band alignment in G0W0 (on r2SCAN's bands) run on CaSc2O4 (Fd-3m), (100) surface finished: ionisation energy of the most stable surface (G₀W₀) = 6.89 eV, EA (G0W0) = 0.31 eV
r2SCAN+rVV10 run on Ca5Al2Sb6 (Pbam, #55) finished: G-modulus = 28 GPa, Young modulus = 69 GPa; vs observed: shear modulus 24.8 GPa (polycrystal, 300 K, ultrasonic sound velocities)
r²SCAN run on Ca2AgTaO6 (P21/m) finished: ρ_calc = 5.99 g cm⁻³, formation energy ΔEcp relative to the most competing phases = 62 meV/atom, E_coh = 5.68 eV per atom
PBE0 run on Ca3La2Ag3RhF18 (P1) finished: calculated bandgap = 4.98 eV
r²SCAN run on Mg4Rh7Ge6 (Im-3m) finished: Wulff shape elongation = 1, Wulff shape flatness = 1, average surface energy of the equilibrium crystal shape = 1.46 J m-2, nanoparticle formation energy (size 5 nm) = -0.414 eV per atom, Wulff crystal sphericity = 0.98
r²SCAN run on Ir3Al5 (C2/c), (021) surface finished: surface formation energy = 1.79 J m-2
r²SCAN run on L10 CoPt (201) (P4/mmm, #123) finished: workfunction = 4.79 eV
r²SCAN run on CoGaGe2 (Cmcm, #63) finished: volume = 14.9 A^3/atom